Calculated properties

Measurements on LaGaO3 (Pnma) find a volume of 11.78 Å³/atom (diffraction). When LaGaO3 [Imma, #74] is calculated with SevenNet-l3i5 (machine-learned potential), the volume is 12.2 Å³/atom.

We ran DFT (PBEsol) on CrIn2Se4 [Imma, #74] and found that its volume is 24.6 Å³/atom.

When SrCa2Zn3 [P4/mmm, #123] is calculated with DFT (PBEsol), the volume is 25.0 Å³/atom.

We ran hybrid DFT (HSE06) on Cs4RhO4 [C2/m, #12] and found that its volume is 25.1 Å³/atom.

When TiNbRu3Al [Amm2, #38] is calculated with DFT (r2SCAN), the volume is 14.6 Å³/atom.

We ran DFT (PBEsol) on Sr2MnBiO6 [C2/m, #12] and found that its volume is 13.0 Å³/atom.

We ran DFT (r2SCAN) on PdNi2Sn4 [C2/m, #12] and found that its volume is 18.7 Å³/atom.

In the lab, Ag2PdO2 (Immm) shows a volume of 13.56 Å³/atom (diffraction). When Ag2PdO2 [C2/m, #12] is calculated with MACE-MPA-0 (machine-learned potential), the volume is 14.2 Å³/atom.

We ran SevenNet-l3i5 (machine-learned potential) on Ta7W [Cmmm, #65] and found that its volume is 18.1 Å³/atom.

We ran PET-MAD-S 1.6 (machine-learned potential) on In2Al [Fddd] and found that its volume is 23.1 Å³/atom.

We ran DFT (r2SCAN) on Y2Ni3Cu [P63/mmc, #194] and found that its volume is 15.5 Å³/atom.

When GeSi5 [P2/c, #13] is calculated with DFT (PBEsol), the volume is 20.5 Å³/atom.

We ran vdW-DF2 on SrIrIn4 [Pmma, #51] and found that its volume is 27.6 Å³/atom.

When Pb3S2I2 [C2/m, #12] is calculated with hybrid DFT (HSE06), the volume is 36.2 Å³/atom.

We ran PET-OMAD-S (machine-learned potential) on Ni3CdO7 [R-3, #148] and found that its volume is 11.2 Å³/atom.

When ordered Sr0.5Ca0.5Ir2In2 [Cmmm, #65] is calculated with PET-OMAD-S (machine-learned potential), the volume is 21.6 Å³/atom.

We ran r²SCAN+D3(BJ) on VTe4 [P4/nbm, #125] and found that its volume is 28.1 Å³/atom.

When Zr5Rh4Cu [P4/mmm, #123] is calculated with DFT (r2SCAN), the volume is 17.6 Å³/atom.

When ordered Sb2Se0.5Te2.5 [P2/m, #10] is calculated with r²SCAN+D3(BJ), the volume is 31.8 Å³/atom.

When AgS2 [Pa-3] is calculated with DFT (r2SCAN), the volume is 19.8 Å³/atom.

We ran DFT (r2SCAN) on MgRuO4 [P21/c, #14] and found that its volume is 10.6 Å³/atom.

We ran SevenNet-0 (machine-learned potential) on Ba2AuCu [R3m] and found that its volume is 40.1 Å³/atom.

We ran PET-OMat-S (machine-learned potential) on Hf3Co2Au3 [P-62m, #189] and found that its volume is 17.0 Å³/atom.

We ran rev-vdW-DF2 on ordered TaTe4I0.5Cl0.5 [P1, #1] and found that its volume is 30.8 Å³/atom.